Simulation summary

crystal  symmetry  system  measured  functional  remark  result
CdAl$_{4}$SbAs$_{3}$Se  Pm  -  -  r2SCAN  doubtful: it includes the strain energy of another functional's geometry  enthalpy of formation -0.56 eV/atom
MnFe$_{9}$Co$_{2}$  P4/mmm  -  -  r2SCAN  -  lattice parameter a 4.041 Å; unit-cell edge length c 8.667 Å
(10$\bar{1}$0) Eu surface  P6$_{3}$/mmc  9.9 Å thick layer  -  r2SCAN  -  density of electronic states g(E) within roughly 0.2 eV on either side of the Fermi level 1.645 states/eV per atom; spin polarization around the Fermi energy 36.89 %; largest local spin magnetic moment μ$_{spin}$ 6.830 μB
Ti2RhPtCu2Al2  P-4m2  -  -  HSE06  -  calculated bandgap 0.00 eV
Ti3MnCr4  Im-3m  -  -  PBEsol  -  atomic volume 12.5 Å³ per atom
Ba$_{2}$Bi$_{2}$Se$_{5}$  P$\bar{3}$m1  As$_\text{Se}$ defect (next to 3 Bi), 1/20 substitution  -  rVV10  -  substitutional energy 1.49 eV
BaNi3  R-3m  (11-20) surface, 6.1 Å film  -  LDA  -  work function 2.59 eV
YInI$_{6}$  -  neutral v$_\text{I}$ defect in a sheet, 32 atoms per supercell  -  HSE06  -  calculated largest gap near E$_{F}$ 1.637 eV; calculated energy gap between occupied and unoccupied states 0.851 eV; net spin magnetization integrated over the cell 1 μB; largest local spin magnetic moment μ$_{spin}$ 0.330 μB
CdHg$_{2}$Zn$_{2}$Se$_{5}$  Imm2  -  -  r2SCAN  -  enthalpy of formation -0.57 eV/atom
PdAu$_{5}$In$_{2}$  Pbam  -  -  HSE06  -  density of electronic states g(E) within roughly 0.4 eV on either side of the Fermi level 0.298 states/eV per atom
Na3BrI2  I4/mmm  (110) surface, 15.7 Å film  -  BLYP  doubtful: it includes the strain energy of another functional's geometry  specific surface energy 0.02 J/m^2
BaYCuTe3  Cmcm  -  a = 4.401, b = 14.706, c = 11.287 Å (diffraction, on the paper's own axes)  r2SCAN  -  lattice parameter a 4.437 Å; length of lattice vector b 14.93 Å; unit-cell edge length c 11.43 Å
BiSF  P3m1  free-standing 2D crystal, 1L nanosheet  -  LDA  -  enthalpy of formation -1.28 eV/atom
YNi$_{4}$Ga$_{6}$  P$\bar{6}$m2  neutral v$_\text{Ni}$ defect (8-fold site), 33 atoms per supercell  -  HISS  -  density of electronic states g(E) within roughly 0.4 eV on either side of the Fermi level 0.271 states/eV per atom
NbZn$_{2}$Ga  P4/mmm  neutral Ga$_\text{Nb}$ defect, 32 atoms per supercell  -  rev-vdW-DF2  -  density of electronic states g(E) within roughly 0.4 eV on either side of the Fermi level 0.245 states/eV per atom
(001) Sc$_{2}$IrO$_{6}$ surface  P4$_{2}$/mnm  9.3 Å thick layer  -  HSEsol+SOC  doubtful: it includes the strain energy of another functional's geometry  specific surface energy 1.55 J/m^2
Br4 Cl2 Ir1 K2  C2/m, monoclinic  -  -  r2SCAN  -  atomic volume 29.0 Å³ per atom
Sc$_{4}$NS  C2/m  -  -  PBEsol  -  bulk modulus B 83 GPa
MgAlGaS$_{2}$Se$_{2}$  P1  -  -  TASK  -  electron band mass 0.68 m₀
Ga$_{2}$Al$_{4}$P$_{3}$As$_{3}$  Pm  neutral v$_\text{Al}$ defect (site 2 of 4), 24-atom supercell, referenced to the pure elements  -  MS2  doubtful: it includes the strain energy of another functional's geometry  defect formation enthalpy ΔH$_{f}$ 4.57 eV
WIrRh$_{3}$Ni$_{3}$  P$\bar{4}$m2  -  -  r2SCAN  doubtful: the result may have an error that comes from the set-up or the analysis  lattice parameter a 3.711 Å
(311) L12 CrPt$_{3}$ surface  Pm$\bar{3}$m  4.7 Å thick layer  -  HISS  -  calculated bandgap 0.00 eV
YFeGe$_{2}$  R$\bar{3}$m  -  -  PBEsol  not the ground state  magnetization M 0.17 μB/atom
Ba$_{2}$In$_{2}$O$_{5}$  C2/m  -  -  r2SCAN  -  enthalpy of formation -2.25 eV/atom